Calculated properties

PbSi2Ge3 in I-4m2 by PET-OMAD-S (machine-learned potential) → min. optical phonon freq. at Γ (imag. as negative) 46.61 1/cm
BiSbTe3 in R3m by PBE+D3 (remark: doubtful: the gap is so narrow that the bands may be crossed or inverted) → calculated Eg (direct) 0.144 eV
Al3InAsSb3 (11-20) surface in R3m, 17.3 Å thick by PBEsol+D3(BJ) (remark: doubtful: it includes the strain energy of another functional's geometry) → E_surf 1.12 J m⁻²
2H-ScCuO2 (11-20) surface in P63/mmc, 4.9 Å thick by HSE06 → calculated Eg (direct) 3.227 eV [experiment: bulk ScCuO2 (3-layer polytype, R-3m): optical gap 3.88 eV (powder, UV-vis absorption spectra)]
Sr2BiNbO6 in I4/m by TPSS → calculated E_gap 2.21 eV
CoFe in R-3m, rhodium atom occupying an iron lattice site, on 1 of 16 sublattice sites by revPBE → density of electronic states g(E) within roughly 0.4 eV on either side of the Fermi level 1.209 states/eV per atom, spin polarization ratio near the Fermi energy -41.35 %, largest local spin magnetic moment μ_spin 2.456 μ_B
HfSnGeSiO8 in C2 by GGA-PBEsol → calculated E_gap 3.36 eV
NbW3Te8 in Pm, neutral Te vacancy (site 8 of 8), 24-atom cell by r²SCAN+D3(BJ) → density of electronic states g(E) within roughly 0.4 eV on either side of the Fermi level 0.345 states/eV per atom
AuCuO in Cmme, Co substituting for Cu, 1 in 8 by GGA-PBEsol → total spin magnetic moment of the cell 2.063 μ_B, largest local spin magnetic moment μ_spin 1.858 μ_B
GaScO3 in R32 by GGA-PBEsol (remark: doubtful) → directional harmonic mean hole mass ⟨1/mh*⟩⁻¹ 1.408 m_e
PbSe in Cmcm, sheet, 1 layer by HSE06@PBE → IP 4.76 eV
δ′-NbN in P63/mmc by GGA-PBE (remark: doubtful: it includes the strain energy of another functional's geometry) → formation energy -1.32 eV per atom [experiment: NbN (phase not stated): formation enthalpy -59 kcal/mol (298 K)]
Al (001) surface, 10.0 Å thick by r²SCAN (remark: doubtful) → electron work function 4.37 eV [experiment: work function 4.41 eV (fcc, (001) face)]
NbS2 in P63/mmc, neutral S vacancy, 24-atom cell, S-rich by PBE+D3(BJ) → defect formation enthalpy ΔHf 2.74 eV
Ba4BiAs in Cmcm by GGA-PBE → cell parameter a 7.358 Å, lattice parameter b 18.59 Å, lattice constant c 7.410 Å, ρ 5.459 g/cm^3, avg. NN distance rNN 3.474 Å, average distance between As and its 9 nearest neighbours 3.652 Å
RuCoAl2 in P4/mmm, (110) surface, 4.1 Å film by GGA-PBEsol → E_surf 2.58 J m⁻²